Calculated properties

Compound	Symmetry	System	Method	Remark	Result	experiment
tetragonal Mg2CdZnO4	No. 121	-	DFT-r2SCAN	-	V/N 12.8 Å3/atom	-
cubic ScAlRh2	No. 225	-	DFT-HSE06	-	DOS near E_F (about ±0.2 eV) 0.101 states/eV per atom	-
rhombohedral Ba3Sc4O9	No. 148	-	DFT-r2SCAN	without LO-TO splitting	highest phonon wavenumber at q = 0 (without LO–TO splitting) 725 1/cm	-
monoclinic Au2HgSiS2Se2	No. 5	-	PBEsol+D3(BJ)	doubtful	hole eff. mass (directional harmonic avg.) 1.138 m₀	-
orthorhombic PbSi3CGe3	No. 38	-	DFT-PBEsol	-	calculated density 5.770 g/cm^3; mean nearest-neighbor separation 2.248 Å; unit cell dimension a 3.625 Å; cell length b 8.372 Å; unit-cell edge length c 9.890 Å; average distance from the Pb site to its 4 nearest neighbors 2.738 Å	-
tetragonal BaO2	I4/mmm	-	DFT-PBEsol	without LO-TO splitting	highest phonon wavenumber at q = 0 (without LO–TO splitting) 919 1/cm	highest zone-centre phonon 843 cm⁻¹ (powder, Raman)
2H-tungsten disulfide	No. 194	+2.25% shear strain between [0001] and [1-100]	rVV10	-	computed energy gap 0.94 eV	unstrained WS2 (P63/mmc): band gap 1.38 eV
TiAl2	Cmmm	-2% biaxial strain in the (100) plane	DFT-HSE06	-	DOS near E_F (about ±0.2 eV) 0.288 states/eV per atom; strain-induced change in total energy 9.966 meV atom⁻¹; average in-plane normal stress (+ tensile, − compressive) -5.336 GPa	-
trigonal Zn4STe3	No. 156	-	PBEsol+D3(BJ)	-	m_e* 0.14 m₀	-
monoclinic YInSc2Ga2N6	No. 8	-	DFT-r2SCAN	-	V/N 12.5 Å3/atom	-
Cu2GaAlTe4	I-42m	on the lattice of Cu2InAlTe4	HISS+SOC	-	computed energy gap 0.98 eV	Cu2GaAlTe4 (alloy, I-42d): band gap 1.65 eV (film, optical absorption)
Ca3Sb2S4Te2	R-3m	-	MACE-MPA-0+D3(BJ) (machine-learned potential)	without LO-TO splitting	highest phonon wavenumber at q = 0 (without LO–TO splitting) 297 1/cm	-
zinc-blende AlAs	F-43m	-2% biaxial strain in the (111) plane	DFT-HSE06	-	computed energy gap 2.05 eV	unstrained AlAs (zincblende, F-43m): band gap 2.15 eV (298 K)
tetragonal Ca2CuAuN	No. 123	-	DFT-HSE06	-	E_f -0.53 eV atom⁻¹	-
cubic Cs2KIrBr6	No. 225	-	PBE0-1/3	-	V/N 35.7 Å3/atom	-
ScBiSbInO6	R3	-	DFT-HSE06	-	computed lowest direct bandgap 4.345 eV	-
tetragonal Mg2STe	No. 122	-	rVV10	-	computed energy gap 2.33 eV	-
rhombohedral Ba2Cd3Ge	No. 166	-	DFT-HSE06	without LO-TO splitting	highest phonon wavenumber at q = 0 (without LO–TO splitting) 138 1/cm	-
monoclinic Cd3BiI3	No. 6	-	DFT-PBEsol	-	E_f -0.42 eV atom⁻¹	-
Al2Te5	Cmc21	-	r²SCAN+D3(BJ)	-	computed energy gap 1.34 eV	-
Rb3CuI2	Immm	-	DFT-HSE06	-	E_f -0.97 eV atom⁻¹	-
NaLi3Be2Te4	Cm	-	r²SCAN+rVV10	-	m_e* 0.66 m₀	-
ScRuZn2	I4/mmm	-	PET-OMAD-S (machine-learned potential)	-	frequency of the lowest Γ-point optical mode (negative values denote imaginary frequencies) 147.4 1/cm	-
tetragonal Al2CTe	No. 122	-	DFT-PBEsol	without LO-TO splitting	highest phonon wavenumber at q = 0 (without LO–TO splitting) 726 1/cm	-
rhombohedral Mg3CdTeS3	No. 160	+0.5% uniaxial strain along [11-20]	DFT-r2SCAN	-	V/N 25.8 Å3/atom	-
hexagonal RuGe2Al6	No. 189	-	PET-OMat-S (machine-learned potential)	-	stiffness matrix element C44 18.19 GPa; Hill-averaged Poisson ratio 0.382; longitudinal sound velocity v_l (polycrystalline) 4.942 km/s; isotropic aggregate V_S 2.163 km/s; Debye temperature from elastic constants 284.4 K	-
tetragonal MnFe2Al2In	No. 139	-	MACE-MPA-0 (machine-learned potential)	doubtful: it relaxed to a cell whose proportions differ from the given one's by over 8%	E_f -0.06 eV atom⁻¹	-
GaAl2N3	Imm2	+1.5% uniaxial strain along [001]	MACE-MPA-0 (machine-learned potential)	-	V/N 11.0 Å3/atom	-
FrLiHgS2	I-4m2	-	DFT-PBEsol	-	frequency of the lowest Γ-point optical mode (negative values denote imaginary frequencies) 40.39 1/cm	-
trigonal SrMgCo2Si2	No. 164	-	DFT-HSE06	doubtful	frequency of the lowest Γ-point optical mode (negative values denote imaginary frequencies) 100.1 1/cm	-
tetragonal Ni2Cu2Al	No. 139	+1% biaxial strain in the (001) plane	DFT-r2SCAN	without LO-TO splitting	highest phonon wavenumber at q = 0 (without LO–TO splitting) 333 1/cm	-
trigonal SrInFeF6	No. 156	on the lattice of BaInFeF6	SevenNet-0 (machine-learned potential)	without LO-TO splitting	highest phonon wavenumber at q = 0 (without LO–TO splitting) 440 1/cm	-